Calculated properties

crystal  space group  case  method  result  observed
trigonal ordered Mg0.25Cd0.5Zn0.25S  P3m1  -  PBEsol  unit-cell edge length a 4.002 angstrom; unit-cell edge length c 13.14 angstrom; density 4.032 g/cm3; ⟨dNN⟩ 2.421 angstrom; Cd–neighbour distance averaged over the 4 closest atoms 2.503 angstrom  -
monoclinic ZrWS4  Pc  point defect Sb_S (next to 5 S, 2 W and 2 Zr), 6.25% Sb  r²SCAN  unit-cell edge length a 6.110 angstrom; unit-cell edge length b 6.151 angstrom; unit-cell edge length c 6.450 angstrom; mean distance between the dopant and its 9 nearest neighbours 3.036 angstrom; relative change in mean atomic volume 2.644 %  -
Zr3TiN2  Amm2  -  PBE  unit-cell edge length a 3.241 angstrom; unit-cell edge length b 7.678 angstrom; unit-cell edge length c 7.350 angstrom; density 6.347 g/cm3; ⟨dNN⟩ 2.190 angstrom; min. internuclear distance 2.110 angstrom  -
orthorhombic NaFeF3  Cmcm  -  PBE  unit-cell edge length a 3.151 angstrom; unit-cell edge length b 10.44 angstrom; unit-cell edge length c 7.470 angstrom  a = 3.138, b = 10.209, c = 7.459 Å (on the paper's own axes)